Within rVV10, SrIn2I4 in C2/m is found to have a formation energy per atom of -1.3 eV atom⁻¹.
Within PET-MAD-S 1.6 (machine-learned potential), MgSiP$_2$ in Pna2$_1$ is found to have a wavenumber of the lowest-lying optical phonon at the Brillouin zone centre (negative if imaginary) of 98.83 cm-1.
TiCr$_3$ in Immm was studied in OFR2, where its average DOS within approximately ±0.2 eV of the Fermi level equals 0.835 states/eV per atom and its mean carrier speed at the Fermi energy equals 3.408 10⁵ m/s.
Within optB86b-vdW, L12 TiPt$_3$ in Pm$\bar{3}$m is found to have a calculated bandgap of 0.0 eV.
MgGeSe3 in R-3 was studied in MACE-MPA-0 (machine-learned potential), where its incompressibility equals 51 GPa.
Mg$_3$ZnGe$_2$O$_8$ in R$\bar{3}$m was studied in r2SCAN, where its ω$_{max}$(Γ) of the simulation cell equals 768.0 cm-1 and its enthalpy of mixing ΔH$_{mix}$ from the Fd$\bar{3}$m end members Mg$_2$GeO$_4$ and Zn$_2$GeO$_4$ equals -2.740 meV atom⁻¹.
Within PBEsol, HfV$_3$C$_4$ in Pm$\bar{3}$m is found to have an average volume per atom of 10 Å3/atom.
Within BLYP+D3, MgO in P4$_2$/mnm (uniaxial [110] strain of -1.5%, laterally clamped) is found to have an E$_{strain}$ of 1.537 meV atom⁻¹ and a uniaxial tensile stress (negative in compression) of -2.574 GPa.
In$_3$Al$_3$Sb$_2$As$_4$ in P3m1 was studied in PBEsol+D3(BJ)+SOC (remark: doubtful: it includes the strain energy of another functional's geometry), where its formation energy per atom equals -0.1 eV atom⁻¹.
Within r2SCAN, Hg$_3$Se$_2$S in Cm is found to have an average volume per atom of 28 Å3/atom.
Ag2AlBS4 in I-4 (+1.5% biaxial strain in the (001) plane) was studied in r2SCAN, where its static dielectric constant κ equals 9.
Within Stillinger-Weber (force field), wurtzite CdS in P63mc (-0.75% uniaxial strain along [1-100]) is found to have a wavenumber of the lowest-lying optical phonon at the Brillouin zone centre (negative if imaginary) of 96.44 cm-1.
CdHg$_2$ZnTe$_4$ in I$\bar{4}$ was studied in PBEsol, where its average volume per atom equals 33 Å3/atom.
alpha-cristobalite SiO$_2$ was studied in r2SCAN+D3(BJ), where its one-third of the trace of the high-frequency dielectric tensor equals 2.263, its static refractive index n(0) averaged over directions equals 1.504 and its birefringence Δn (n$_e$ − n$_o$) equals -0.006. In the lab, it shows an electronic permittivity of 2.21 (in the basal plane), a refractive index of 1.48 (cristobalite, average index) and a size of the birefringence of 0.003 (α-cristobalite, at 589 nm, approximate value).
Within LDA, C54 TiGe$_2$ in Fddd (under biaxial strain of +1% in the (001) plane) is found to have an average volume per atom of 15 Å3/atom. Experimentally, unstrained TiGe2 (Fddd) has a volume of 15.97 Å³/atom (diffraction).
K2HfTaO6 in Fm-3m was studied in HSE06, where its wavenumber of the lowest-lying optical phonon at the Brillouin zone centre (negative if imaginary) equals 162.5 cm-1.